Calculated properties

rev-vdW-DF2 gives Al3CoRu2(1 0 0) surface [Cmmm] (8.3 Å thin film) a computed energy gap of 0.00 eV.
HSE06 gives ordered Mg0.5Zn0.5O(11-20) surface [P3m1] (9.8 Å thin film) a computed energy gap of 3.75 eV. As measured, Mg0.5Zn0.5O (alloy, P63mc) has a band gap of 4.5 eV (film).
HSE06 gives alpha-Sr2VO4 [I4/mmm] a computed energy gap of 0.00 eV. As measured, Sr2VO4 (I4/mmm) has a band gap of 0.2 eV (film, optical conductivity).
r2SCAN gives ordered Sn0.5Ge0.5Te(0 1 0) surface [Cm] (8.6 Å thin film) a computed energy gap of 0.87 eV.
PBE predicts that alpha-cristobalite SiO2 [P41212] has a computed energy gap of 5.50 eV. Experiment gives SiO2 (phase not stated) a band gap of 9.0 eV (indirect).
r2SCAN+D3(BJ) predicts that In3Ga3P3SbAs2 [Cm] has a computed energy gap of 0.00 eV.
PBE+D3(BJ) predicts that Al2GaPAs2 [I-4m2] has a computed energy gap of 1.41 eV.
PBE predicts that alpha-molybdenum disilicide [I4/mmm] has a computed energy gap of 0.00 eV.
HSE06@PBE predicts that cubic rubidium selenide has a computed energy gap of 2.72 eV.
LDA gives hcp copper(10-10) surface (8.7 Å thin film) a computed energy gap of 0.00 eV. In the lab, bulk Cu (Fm-3m) shows a band gap of 0 eV (a metal, no gap).
HSE06@PBE gives aluminum nitride(11-20) surface (6.2 Å thin film) a computed energy gap of 4.08 eV. Experiment gives bulk AlN (P63mc) a band gap of 6.23 eV (300 K).
PBE predicts that Sn4CuPd3(10-10) surface [P-3m1] (10.7 Å thin film) has a computed energy gap of 0.00 eV.
HSE06@PBE predicts that Li3NbTeS3 [R3m] has a computed energy gap of 3.34 eV.
PBE0 gives ordered Hf0.5Ti0.5GeO4 [Pm] a computed energy gap of 6.00 eV.
PBE predicts that Ni2Pd4Si3(0 1 0) surface [Amm2] (15.9 Å thin film) has a computed energy gap of 0.00 eV.
RPBE gives h-magnesium oxide [P63/mmc] a computed energy gap of 3.53 eV. Experiment gives MgO (Fm-3m) a band gap of 7.8 eV (direct).
r2SCAN+D3(BJ) predicts that Au2AgSn [Cmcm] has a computed energy gap of 0.00 eV.
HSE06@PBE predicts that a two-dimensional crystal of ordered InTe0.5Se0.5 [R3m] (2 ML) has a computed energy gap of 1.34 eV.
HSE06@PBE gives wurtzite cadmium sulfide(11-20) surface [P63mc] (8.3 Å thin film) a computed energy gap of 2.80 eV. Measurements on bulk CdS (P63mc) find a band gap of 2.42 eV.
HSE06@PBE gives ordered Mg0.5Zn0.5Se [R3m] a computed energy gap of 2.47 eV.
r2SCAN predicts that Ag [Cmcm] has a computed energy gap of 0.00 eV. Measurements on Ag (phase not stated) find a band gap of 0 eV (a metal, no gap).
PBE0+D3(BJ) gives ordered YSc0.5In0.5N2 [I-4m2] a computed energy gap of 2.48 eV.
PBE0 gives potassium fluoride [Fm-3m] a computed energy gap of 9.01 eV. Experimentally, it has a band gap of 10.8 eV.
HSEsol gives a two-dimensional crystal of ordered GaS0.5Se0.5 a computed energy gap of 2.87 eV.